First-principles data

compound	symmetry	system	functional	remark	result	experiment
V$_{3}$CuO$_{8}$	C2/m	-0.5% biaxial strain in the (010) plane	r2SCAN	-	maximum spin magnetic moment on a single atom 0.836 Bohr magnetons; avg. in-plane stress (+ = tension) 0.097 GPa; density of electronic states g(E) within roughly 0.4 eV on either side of the Fermi level 0.211 states/eV per atom; spin polarization near the Fermi level 13.90 %	-
Mg2VO3	Immm	-	HSE06	-	maximum spin magnetic moment on a single atom 2.583 Bohr magnetons	-
Mn$_{2}$CaO$_{3}$	Immm	-	PBEsol	-	maximum spin magnetic moment on a single atom 4.373 Bohr magnetons	-
Cs2PuCl6	P-3m1	-	PBEsol	-	maximum spin magnetic moment on a single atom 3.954 Bohr magnetons	-
RuTiSrBaO$_{6}$	F$\bar{4}$3m	+4.5% uniaxial strain along [111], other dimensions held	HSE06	-	maximum spin magnetic moment on a single atom 1.491 Bohr magnetons	-
holmium polonide	I4/mmm	+3% biaxial strain in the (001) plane, other dimensions held	HSE03	doubtful: the cells may be in different spin or electronic states, so their differences needn't come from the stated change	maximum spin magnetic moment on a single atom 3.043 Bohr magnetons	-
Ce$_{2}$CaO$_{4}$	Fd$\bar{3}$m	-	HSE06	-	maximum spin magnetic moment on a single atom 0.972 Bohr magnetons	-
CdMn2SSe2	Imm2	-	HSE06	not the ground state	maximum spin magnetic moment on a single atom 4.521 Bohr magnetons	-
defect chalcopyrite manganese gallium selenide	-	+1% uniaxial strain along [001]	WC	-	maximum spin magnetic moment on a single atom 4.190 Bohr magnetons	unstrained MnGa2Se4 (I-4): ordered moment 4.8 μB (for Mn, neutron powder diffraction at 4.2 and 3 K)
NiNa2Mn2O6	R3	on the lattice of NiAg2Mn2O6	TM	-	maximum spin magnetic moment on a single atom 2.730 Bohr magnetons	-
hematite (iron(III) oxide)	-	at 5 GPa	HSE06	doubtful: the result may owe much to the strain of another method's geometry	maximum spin magnetic moment on a single atom 1.000 Bohr magnetons	Fe2O3 (hematite, R-3c) at ambient pressure: ordered moment 4.9 μB (for Fe, bulk)
manganese molybdate	C2/c	-	HISS	not the ground state	maximum spin magnetic moment on a single atom 4.357 Bohr magnetons	-